When Cs3K2Cl5 (P4/mmm) (on the lattice of Cs3Rb2Cl5) is calculated with PBE, the mean distance to the nearest neighbour is 3.543 Å and the mean distance from the K site to its 8 nearest neighbours is 3.486 Å. When orthorhombic KLaTi2O6 (#38) (-0.5% biaxial strain in the (001) plane) is calculated with PBEsol, the lowest optical phonon at the zone centre (negative if imaginary) is 36.18 cm⁻¹. When SrNiOTe (Cmcm) is calculated with PBE+U, the density of states within about 0.2 eV of the Fermi level is 0.295 states/eV per atom. When Au3Ag3Sn2 (Pm) (+3% shear strain between [001] and [010]) is calculated with PBEsol (remark: doubtful), the density of states within about 0.2 eV of the Fermi level is 0.311 states/eV per atom. When 3C-aluminium nitride (at 3 GPa) is calculated with PBE, the volume is 10 Å³/atom. As measured, AlN (P63mc) at ambient pressure has a volume of 10.43 Å³/atom (diffraction). We ran Buckingham (force field) on anatase TiO2 (I41/amd) (+1% uniaxial strain along [110]) and found that its energy relative to the unstrained cell is 0.553 meV/atom and its uniaxial stress, positive in tension is 1.588 GPa. When monoclinic Ag2GaAlO4 (#12) (on the lattice of Na2GaAlO4) is calculated with HSE06@PBE, the calculated smallest direct gap is 2.858 eV. When trigonal titanium monocarbide (#156) is calculated with PBE, the density of states within about 0.2 eV of the Fermi level is 0.558 states/eV per atom.